{"compound": "NiCoPd₂Ge₂Si₂", "space_group": "Pm", "method": "MACE-MPA-0 (machine-learned potential)", "volume [Å³ per atom]": 14.1}
{"compound": "Zn4Te3O", "space_group": "P-43m", "method": "SevenNet-l3i5 (machine-learned potential)", "volume [Å³ per atom]": 24.7}
{"compound": "willemite-II Si₃N₄", "space_group": "I-43d", "system": "under biaxial strain of -2.4% in the (111) plane", "method": "PET-OMAD-S (machine-learned potential)", "volume [Å³ per atom]": 9.3, "measured": "unstrained Si3N4 (P63/m): volume = 10.42 Å³/atom (diffraction)"}
{"compound": "D022 NbPd3", "space_group": "I4/mmm", "system": "+2.4% biaxial strain in the (100) plane", "method": "GGA-PBE", "volume [Å³ per atom]": 15.9, "measured": "unstrained NbPd3 (I4/mmm): volume = 15.01 Å³/atom (diffraction)"}
{"compound": "SnSiO4", "space_group": "I41md", "method": "MACE-MPA-0+D3(BJ) (machine-learned potential)", "volume [Å³ per atom]": 10.1}
{"compound": "Al₂W₂BC", "space_group": "Amm2", "method": "GGA-PBEsol", "volume [Å³ per atom]": 11.4}
{"compound": "NaAlTe2", "space_group": "I4/mcm", "system": "-1.5% biaxial strain in the (001) plane", "method": "GGA-PBEsol", "volume [Å³ per atom]": 27.2}
{"compound": "Hf2ZrSe6", "space_group": "P-3m1", "method": "PBE+D3(BJ)", "volume [Å³ per atom]": 24.3}